Calculated properties

## ordered SrBr1.75Cl0.25 (Pm)
PET-OMAD-S+D3(BJ) (machine-learned potential) results
cell volume per atom: 31.5 Å3/atom

## aluminum niobate (I-4m2), started as Imm2
DFT (r2SCAN) results
remark: without LO-TO splitting
maximum zone-center phonon frequency (no LO-TO splitting): 707 1/cm

## Cs2SeI4 (I4/mmm)
DFT (PBEsol) results
total (electronic + ionic) dielectric constant: 7.3

## CuAu-ordered copper aluminum disulfide, at 9 GPa
DFT-LDA results
cell volume per atom: 16.3 Å3/atom
experimental value: CuAlS2 (I-42d) at ambient pressure: volume 18.57 Å³/atom (diffraction)

## WNi6In (P4/mmm)
BEEF-vdW results
electronic DOS in a window of about ±0.2 eV centered on the Fermi energy: 0.914 states/eV per atom

## rutile-type iridium oxide, +2% uniaxial strain along [110], other dimensions held
hybrid DFT (HSE06) results
calculated band-gap energy: 0.00 eV
experimental value: unstrained IrO2 (rutile, P42/mnm): band gap 0 eV (metallic, no gap)

## V4WC4 (I4/m)
hybrid DFT (HSE06) results
cell volume per atom: 9.8 Å3/atom

## Al1 Li1 Sc1 Zn1 (F-43m)
DFT (PBEsol) results
cell volume per atom: 15.8 Å3/atom

## ordered Cs0.5KRb0.5AuP (Pm), -1% biaxial strain in the (001) plane
DFT (PBEsol) results
remark: without LO-TO splitting
maximum zone-center phonon frequency (no LO-TO splitting): 314 1/cm

## Ga2 Pd1 Pt1 Ti2 (P-6m2), at 16 GPa
PET-MAD-S 1.6 (machine-learned potential) results
wavenumber of the lowest-lying optical phonon at the Brillouin zone centre (negative if imaginary): 74.62 1/cm

## As1 La2 P4 Sc3 (Imm2)
DFT (r2SCAN) results
calculated band-gap energy: 0.00 eV

## Ge2ZrTiO8 (Imm2), on the lattice of Hf2ZrTiO8
HISS results
calculated band-gap energy: 3.54 eV